Computed values

r²SCAN gives Mg3V2O8 [Cmce] a static dielectric constant ε$_{0}$ of 9. In experiments on Mg3V2O8 (Cmce), the static permittivity is 9.4 (ceramic, microwave frequency).

r²SCAN predicts that CaV$_{2}$O$_{6}$ (calcium vanadium oxide) [#12] (-4.5% biaxial strain in the (001) plane) has a static dielectric constant ε$_{0}$ of 10. When unstrained CaV2O6 (C2/m) is measured, the static permittivity is 10.2 (powder, microwave dielectric measurement).

r²SCAN gives RbKAuAs (rubidium potassium gold arsenide) [#11] (remark: doubtful) a static dielectric constant ε$_{0}$ of 11.

PBEsol gives ScAlO3 [P21/m] (+3% biaxial strain in the (100) plane, other dimensions held) a static dielectric constant ε$_{0}$ of 12.

PBEsol gives Ga2Al4InP7 [Cm] (remark: doubtful) a static dielectric constant ε$_{0}$ of 12.

r²SCAN predicts that Sr$_{2}$BiSbO$_{6}$ [#148] (at 4 GPa) has a static dielectric constant ε$_{0}$ of 27.

PBEsol gives ordered InTe$_{0.5}$S$_{0.5}$ [#31] (remark: doubtful) a static dielectric constant ε$_{0}$ of 24.

PBEsol gives 6H-ZnS a static dielectric constant ε$_{0}$ of 9. Experimentally, ZnS (phase not stated) has a static permittivity of 8.4 (radar frequency).

r²SCAN predicts that Al4GaP3Se3 [Pmm2] has a static dielectric constant ε$_{0}$ of 9.

PBEsol predicts that Cs$_{2}$La$_{2}$SSe$_{3}$ [#156] (+1.5% biaxial strain in the (0001) plane, other dimensions held) has a static dielectric constant ε$_{0}$ of 13.

r²SCAN predicts that Ba$_{4}$PoTe$_{3}$ [#221] has a static dielectric constant ε$_{0}$ of 12.

SG4 gives ilmenite-type ZnTiO3 [R-3] (+1.2% biaxial strain in the (0001) plane) a static dielectric constant ε$_{0}$ of 28. Measurements on unstrained ZnTiO3 (R-3) find a static permittivity of 21 (ceramic, at microwave frequency).

PBEsol predicts that YCuSnSe2S [Cc] (remark: doubtful) has a static dielectric constant ε$_{0}$ of 40.

r²SCAN predicts that LiNbO3-type LiTaO$_{3}$ (-0.8% biaxial strain in the (10-10) plane) has a static dielectric constant ε$_{0}$ of 37. When unstrained LiTaO3 (R3c) is measured, the static permittivity is 41.

r²SCAN predicts that TiO$_{2}$ (titanium oxide) [#33] has a static dielectric constant ε$_{0}$ of 7. Measurements on TiO2 (phase not stated) find a static permittivity of 85 (at 1 MHz).

PBEsol predicts that orthorhombic CaTiO3 [Pnma] has a static dielectric constant ε$_{0}$ of 506. In experiments on it, the static permittivity is 170 (ceramic, at 2 GHz).

PBEsol gives LaInS$_{2}$ (lanthanum indium sulfide) [#194] a static dielectric constant ε$_{0}$ of 30.

r²SCAN predicts that Rb$_{3}$AuBr$_{2}$ (rubidium gold bromide) [#71] has a static dielectric constant ε$_{0}$ of 5.

PBEsol gives C [#227] (+2.4% uniaxial strain along [111], other dimensions held) a static dielectric constant ε$_{0}$ of 6. In the lab, unstrained C (diamond, Fd-3m) shows a static permittivity of 5.68 (bulk).

r²SCAN gives polar orthorhombic HfO$_{2}$ [#29] a static dielectric constant ε$_{0}$ of 22. When HfO2 (orthorhombic ferroelectric, Pca21) is measured, the static permittivity is 30 (approximate value, polycrystalline film).

r²SCAN gives Cs$_{2}$MgI$_{4}$ (cesium magnesium iodide) [#139] a static dielectric constant ε$_{0}$ of 8.

PBEsol gives Mg$_{2}$Zn$_{3}$Se$_{3}$Te$_{2}$ [#8] a static dielectric constant ε$_{0}$ of 10.

PBEsol predicts that ilmenite MgTiO$_{3}$ (-3.6% uniaxial strain along [1-100], other dimensions held) has a static dielectric constant ε$_{0}$ of 17. As measured, unstrained MgTiO3 (R-3) has a static permittivity of 16 (ceramic, at 1 MHz).

PBEsol gives FrLuO$_{2}$ (francium lutetium oxide) [#194] a static dielectric constant ε$_{0}$ of 21.